According to r²SCAN, a neutral As interstitial in GaAl3As2SbP in Pm (32-atom cell, from the pure elements) (remark: doubtful: it includes the strain energy of another functional's geometry) has an E_form of 2.95 eV.
According to rev-vdW-DF2, rhombohedral GeSb2S2Te2 in R3m has a cell parameter a of 4.096 Å and a cell parameter along the c axis of 38.93 Å.
According to TPSS, orthorhombic WSnHfGeO8 in Imm2 has a near-Fermi-level density of states (DOS, window half-width ≈ 0.4 eV) of 0.260 states/eV per atom.
At the PBEsol level, the (10-10) hexagonal W2TaN3 surface in P-62m (4.3 Å slab) (remark: doubtful) shows a near-Fermi-level density of states (DOS, window half-width ≈ 0.2 eV) of 0.877 states/eV per atom.
According to PBEsol, the (001) orthorhombic NbZrP surface in Pnma (12.4 Å slab) has a WF of 4.03 eV.
At the LDA level, a sheet of PbBr2 in Pnma (1 layer) (remark: doubtful) shows a harmonic mean of the directional hole effective masses of 2.044 mₑ.
According to PBE0+D3(BJ)-ATM, TiSi2O6 in C222 has a calculated widest gap in the density of states around EF of 6.830 eV and a calculated gap between the highest occupied and lowest unoccupied levels of 6.830 eV.
At the optB88-vdW level, the (100) C54 TiGe2 surface in Fddd (6.3 Å slab) shows a near-Fermi-level density of states (DOS, window half-width ≈ 0.2 eV) of 0.844 states/eV per atom.
According to PBE+D3(BJ), an isolated sheet of monoclinic In6Te3Se2S in Cm (thickness 1 layer) (remark: doubtful) has an electron affinity (EA) of 4.14 eV.
According to PBEsol, the (100) epsilon-SnCu3 surface in Pmmn (4.3 Å slab) has a surface energy σ of 1.09 J/m^2.
At the r²SCAN level, a (100) film of MnCoF4 (about 10 Å thick ({110} on the underlying tetragonal axes)) (remark: not the ground state) shows an ionization potential (IP) of 5.02 eV.
At the r2SCAN+rVV10 level, orthorhombic ZrSrO3 in Pnma shows a calculated widest gap in the density of states around EF of 4.271 eV and a calculated gap between the highest occupied and lowest unoccupied levels of 4.271 eV.
According to PBEsol, a neutral N vacancy defect (Vac_N) (site 8 of 8) in monoclinic ordered Ge0.5Si2.5N4 in Pm (28-atom host supercell) (remark: doubtful) has a net spin magnetisation per cell of 0.500 μB and a maximum atom-resolved spin moment of 0.137 μB.
According to WC, N on the S site (N_S) in cubic ZrOS (on 1 of 8 sublattice sites) has a net spin magnetisation per cell of 1 μB and a maximum atom-resolved spin moment of 0.572 μB.
At the PBE level, the (010) M-TaYO4 surface in C2/c (5.5 Å slab) shows an electron affinity (EA) of 3.01 eV.
At the PET-MAD-S 1.6 (machine-learned potential) level, trigonal Ti2HfN3 in P-3m1 shows an arithmetic mean of the Voigt and Reuss shear moduli of 148.8 GPa, a Hill Young's modulus EH of 368.8 GPa, a C11 of 416.8 GPa, a C12 of 122.3 GPa, a C13 of 160.9 GPa and a C33 of 400.6 GPa.
At the r²SCAN level, the (100) orthorhombic ordered Zr0.5Ti0.5O2 surface in Pmma (3.9 Å slab) shows an electron affinity (EA) of 4.13 eV.
According to LDA, the (010) monoclinic ordered MgSe0.75Te0.25 surface in Cm (4.3 Å slab) (remark: doubtful: it includes the strain energy of another functional's geometry) has a surface energy σ of 0.48 J/m^2.
According to PBEsol, P on the B site (P_B) in rhombohedral ThB2C in R-3m (on 1 of 12 sublattice sites) has a substitutional energy of 0.88 eV.
As measured, Bi (phase not stated) has a mean surface energy of 0.5 J/m² (513 K). At the AM05 level, the (11-20) Bi-I surface (9.1 Å slab) (remark: doubtful: it includes the strain energy of another functional's geometry) shows a surface energy σ of 0.34 J/m^2.
According to PBE+D3(BJ), an isolated sheet of monoclinic BiSbTe3 in C2/m (N = 2 layers) has a cleaving energy of 0.48 J/m^2.
According to r²SCAN, HfCoNiSi2 in I-4m2 has a net spin moment of 0.24 μB/atom.
According to HSEsol, an isolated sheet of monoclinic Bi3SbSe2Te4 in Cm (N = 2 layers) has a calculated band-gap energy of 0.74 eV.
At the PBE+D3(BJ) level, Cl on the Se site (Cl_Se) in hexagonal NbMoS2Se2 in P-6m2 (on 1 of 8 sublattice sites) (remark: doubtful) shows a near-Fermi-level density of states (DOS, window half-width ≈ 0.4 eV) of 0.301 states/eV per atom.
According to PBE, W substituting for Ta in rock-salt TaC in Fm-3m (1 in 16) has a cell parameter a of 4.472 Å, a mean distance between the dopant and its 6 nearest neighbours of 2.229 Å and a relative change in volume per atom of -0.453 %.
According to r²SCAN, the (100) orthorhombic ordered CdS0.8Se0.2 surface in Imm2 (8.3 Å slab) has an ionization potential (IP) of 6.21 eV.
At the PBEsol level, the (100) tetragonal AlPtCo2 surface in I4/mmm (9.1 Å slab) shows a surface energy σ of 2.38 J/m^2.
At the WC level, a (0001) film of Y2O3 (about 10 Å thick, with Al for the outermost Y) shows an electron affinity (EA) of 2.28 eV.
According to r2SCAN+D3(BJ), P on the Te site (P_Te) in rhombohedral Sb2Se2Te in R3m (on 1 of 7 sublattice sites) has a cell parameter a of 4.074 Å, a cell parameter along the c axis of 29.53 Å, a mean distance between the dopant and its 3 nearest neighbours of 2.607 Å and a relative change in volume per atom of -1.752 %.
According to PET-MAD-S 1.6 (machine-learned potential), P on the S site (P_S) (site 6 of 8) in triclinic Mo2WNbS8 in P1 (on 1 of 16 sublattice sites) (remark: doubtful: it includes the strain energy of another functional's geometry) has a substitutional energy of 1.74 eV.
According to GW (G0W0@PBE), YAlO3 in R-3c has a calculated band-gap energy of 7.16 eV.
Experimentally, ZnSe (F-43m) has a band gap of 2.82 eV. At the GLLB-SC level, zinc-blende ZnSe in F-43m shows a calculated band-gap energy of 2.36 eV.